{"formula": "trigonal ZnCd5S2Te4", "sg": "P3m1, #156", "xc": "HSE06", "calculated maximum gap around the Fermi energy [eV]": 1.030, "calculated energy of the lowest unoccupied state relative to the highest occupied state [eV]": 1.030}
{"formula": "hexagonal lithium niobite (LiNbO2)", "sg": "P63/mmc, #194", "case": "point defect Br(O), 1 in 16", "xc": "r²SCAN+rVV10", "calculated maximum gap around the Fermi energy [eV]": 0.363, "calculated energy of the lowest unoccupied state relative to the highest occupied state [eV]": 0.000}
{"formula": "gamma-gallium selenide", "sg": "R3m, #160", "case": "point defect Bi(Ga) (site 1 of 2), 1 in 14", "xc": "mBEEF", "calculated maximum gap around the Fermi energy [eV]": 1.486, "calculated energy of the lowest unoccupied state relative to the highest occupied state [eV]": 1.486, "experiment": "undoped GaSe (R3m): band gap = 2.0 eV"}
{"formula": "tetragonal calcium tungstate (CaWO4)", "sg": "I41/amd, #141", "xc": "HLE17", "calculated maximum gap around the Fermi energy [eV]": 4.651, "calculated energy of the lowest unoccupied state relative to the highest occupied state [eV]": 4.651}
{"formula": "rhombohedral strontium hafnate (SrHfO3)", "sg": "R-3, #148", "case": "point defect Hf(i)^{0}, 30-atom cell", "xc": "r²SCAN-L", "calculated maximum gap around the Fermi energy [eV]": 2.768, "calculated energy of the lowest unoccupied state relative to the highest occupied state [eV]": 0.211, "experiment": "undoped SrHfO3 (cubic perovskite, Pm-3m): band gap = 6.1 eV"}
{"formula": "cubic NiScLiSi", "sg": "F-43m, #216", "case": "point defect Pb(Si), 1 in 8", "xc": "HSE06", "calculated maximum gap around the Fermi energy [eV]": 0.830, "calculated energy of the lowest unoccupied state relative to the highest occupied state [eV]": 0.830}
{"formula": "cubic RhAgCaH6", "sg": "F-43m, #216", "case": "point defect Mn(Rh), 1 in 4", "xc": "HSE06", "remark": "doubtful", "calculated maximum gap around the Fermi energy [eV]": 2.543}
{"formula": "monoclinic Cd4MgSeTe4", "sg": "Cm, #8", "xc": "HSE06@PBE", "calculated maximum gap around the Fermi energy [eV]": 1.644, "calculated energy of the lowest unoccupied state relative to the highest occupied state [eV]": 1.644}
{"formula": "orthorhombic Ti4Pb3SrO12", "sg": "Amm2, #38", "case": "point defect V(Pb)^{0} (site 1 of 3), 40-atom cell", "xc": "r²SCAN0", "remark": "doubtful", "calculated maximum gap around the Fermi energy [eV]": 2.485}
{"formula": "monoclinic Si6Ge5Sn", "sg": "Pm, #6", "case": "point defect Al(Si) (site 4 of 6), 1 in 24", "xc": "LDA", "calculated maximum gap around the Fermi energy [eV]": 0.339, "calculated energy of the lowest unoccupied state relative to the highest occupied state [eV]": 0.000}
{"formula": "monoclinic Cd3SSeTe", "sg": "Pm, #6", "case": "point defect V(Se)^{0} (site 2 of 2), 24-atom cell", "xc": "HSE06", "calculated maximum gap around the Fermi energy [eV]": 1.617, "calculated energy of the lowest unoccupied state relative to the highest occupied state [eV]": 1.617}
{"formula": "orthorhombic AlGa6P3As4", "sg": "Imm2, #44", "case": "point defect V(Ga)^{0} (site 6 of 6), 28-atom cell", "xc": "HSE06", "calculated maximum gap around the Fermi energy [eV]": 1.508, "calculated energy of the lowest unoccupied state relative to the highest occupied state [eV]": 0.000}
{"formula": "MgCN2", "sg": "R-3m", "case": "Hf substituting for Mg, 1 in 16", "xc": "HSE06", "calculated maximum gap around the Fermi energy [eV]": 4.156, "calculated energy of the lowest unoccupied state relative to the highest occupied state [eV]": 0.000}
{"formula": "LiRuBi2O6", "sg": "P21/c", "case": "neutral Bi-on-Li antisite, 40-atom cell", "xc": "HSE06", "remark": "not the ground state", "calculated maximum gap around the Fermi energy [eV]": 0.820, "calculated energy of the lowest unoccupied state relative to the highest occupied state [eV]": 0.820, "total magnetic moment per cell [μ_B]": 10, "largest atomic spin magnetic moment [μ_B]": 2.045}
{"formula": "rhombohedral CsICl6", "sg": "R-3m, #166", "case": "point defect V(I)^{0}, 32-atom cell", "xc": "HSE06", "remark": "doubtful: the cell's symmetry or starting geometry may have kept it from a lower structure", "calculated maximum gap around the Fermi energy [eV]": 0.795, "calculated energy of the lowest unoccupied state relative to the highest occupied state [eV]": 0.430, "total magnetic moment per cell [μ_B]": 5, "largest atomic spin magnetic moment [μ_B]": 0.759}
{"formula": "hexagonal germanium carbide (GeC)", "sg": "P-6m2, #187", "case": "point defect Ga(Ge) (3-fold site), 1 in 16", "xc": "HSE06", "calculated maximum gap around the Fermi energy [eV]": 1.231, "calculated energy of the lowest unoccupied state relative to the highest occupied state [eV]": 0.000}
{"formula": "SrSiO3", "sg": "P-1", "xc": "B3LYP", "calculated maximum gap around the Fermi energy [eV]": 6.371, "calculated energy of the lowest unoccupied state relative to the highest occupied state [eV]": 6.371}
{"formula": "orthorhombic strontium scandate (SrSc2O4)", "sg": "Cmcm, #63", "case": "point defect Lu(Sc), 1 in 12", "xc": "HSE06", "calculated maximum gap around the Fermi energy [eV]": 4.496, "calculated energy of the lowest unoccupied state relative to the highest occupied state [eV]": 4.496}
{"formula": "orthorhombic AlKRbF5", "sg": "Pmmm, #47", "xc": "DD-PBE0", "calculated maximum gap around the Fermi energy [eV]": 12.68, "calculated energy of the lowest unoccupied state relative to the highest occupied state [eV]": 12.68}
{"formula": "monoclinic CdCu2GeS2Se2", "sg": "C2, #5", "case": "point defect Zn(Cd), 1 in 4", "xc": "HSE06", "calculated maximum gap around the Fermi energy [eV]": 1.282, "calculated energy of the lowest unoccupied state relative to the highest occupied state [eV]": 1.282}
{"formula": "Gd3Au3Bi4", "sg": "I-43d", "case": "Sn substituting for Bi, 1 in 16", "xc": "r2SCAN", "calculated maximum gap around the Fermi energy [eV]": 0.278, "calculated energy of the lowest unoccupied state relative to the highest occupied state [eV]": 0.000}
{"formula": "orthorhombic Ga6P4SbAs", "sg": "C222, #21", "case": "point defect P(Ga)^{0} (next to 4 P), 48-atom cell", "xc": "r2SCAN", "remark": "doubtful", "calculated maximum gap around the Fermi energy [eV]": 0.400}
{"formula": "tetragonal Cu2BeI4", "sg": "I-42m, #121", "case": "point defect V(Be)^{0}, 35-atom cell", "xc": "PBEsol", "calculated maximum gap around the Fermi energy [eV]": 2.284, "calculated energy of the lowest unoccupied state relative to the highest occupied state [eV]": 0.000}
{"formula": "post-titanite CaGe2O5", "case": "point defect Si(Ge) (5-fold site), 1 in 8", "xc": "HSE06", "calculated maximum gap around the Fermi energy [eV]": 4.907, "calculated energy of the lowest unoccupied state relative to the highest occupied state [eV]": 4.907}